Computed values

hexagonal Zn2TiMoN4 in P63mc, No. 186; DFT (r2SCAN); volume 10.5 Å³/atom
monoclinic Bi2Co2O5 in Pc, No. 7; r²SCAN+U+rVV10; volume 14.6 Å³/atom
tetragonal NiPt5Sb in P4/mmm, No. 123; DFT (r2SCAN); volume 16.5 Å³/atom
CrCo7Ga16 in P4/mmm; DFT (r2SCAN); volume 14.3 Å³/atom
monoclinic La2NiO5 in P21/m, No. 11; r²SCAN+U; volume 15.1 Å³/atom
orthorhombic BaNi2TiO6 in Ama2, No. 40; r²SCAN+U; volume 13.7 Å³/atom
rhombohedral BiFeO3 in R3c; r²SCAN+U; volume 12.5 Å³/atom; vs experiment: volume = 12.40 Å³/atom (10 K, diffraction)
SnGeS3 in P21/m; r²SCAN+rVV10; volume 24.1 Å³/atom; vs experiment: SnGeS3 (P21/c): volume = 24.47 Å³/atom (diffraction)
orthorhombic Re3HSe4 in Cmcm, No. 63; r²SCAN+rVV10; volume 20.4 Å³/atom
triclinic La2SiN2S2 in P-1, No. 2; r²SCAN+rVV10; volume 19.5 Å³/atom
triclinic Ti3Nb2Mn6Zn in P-1, No. 2; DFT (r2SCAN); volume 15.2 Å³/atom
orthorhombic YZr5O9Se2F in Pmm2, No. 25; DFT (r2SCAN); volume 13.6 Å³/atom
tetragonal BaC2; DFT (r2SCAN); volume 23.1 Å³/atom
monoclinic ScGaSiO5 in C2/m, No. 12, spin-unpolarized; DFT (r2SCAN); volume 13.0 Å³/atom
orthorhombic BaNb2Co2As4 in Pmna, No. 53, spin-unpolarized; DFT (r2SCAN); volume 22.2 Å³/atom
triclinic GeV2S7 in P-1, No. 2; r²SCAN+rVV10; volume 18.6 Å³/atom
monoclinic SnGe5Si in C2, No. 5; DFT (r2SCAN); volume 23.9 Å³/atom
triclinic La2PdSiO6 in P-1, No. 2; DFT (r2SCAN); volume 14.3 Å³/atom
Pa2CuC2 in I4/mmm; DFT (r2SCAN); volume 15.8 Å³/atom
ZrW in P321; DFT (r2SCAN); volume 19.7 Å³/atom
tetragonal CsLiAu2 in I-42d, No. 122; DFT (r2SCAN); volume 31.4 Å³/atom
hexagonal TiNb2O5 in P63/mmc, No. 194; r²SCAN+U; volume 11.9 Å³/atom
Cu2PdGeO5 in P2/m; DFT (r2SCAN); volume 10.6 Å³/atom
YSbO3 in Pnma; DFT (r2SCAN); volume 14.8 Å³/atom
Cu2TaO4 in Ccc2; DFT (r2SCAN); volume 11.5 Å³/atom
orthorhombic Tl2Au4Se3 in Pmmn, No. 59; DFT (r2SCAN); volume 26.1 Å³/atom
monoclinic Sn2O in P21/c, No. 14; r²SCAN+rVV10; volume 21.1 Å³/atom
TiTaF7 in C2/m; r²SCAN+U+rVV10; volume 12.8 Å³/atom
monoclinic Sr2YAlO5 in P21/c, No. 14; DFT (r2SCAN); volume 14.6 Å³/atom
monoclinic Cu2Ga5O2N in C2/m, No. 12; DFT (r2SCAN); volume 12.6 Å³/atom
orthorhombic-I TiO2; DFT (r2SCAN); volume 9.2 Å³/atom; vs experiment: volume = 10.72 Å³/atom (diffraction)
orthorhombic As4TeO13 in Imma, No. 74; DFT (r2SCAN); volume 17.2 Å³/atom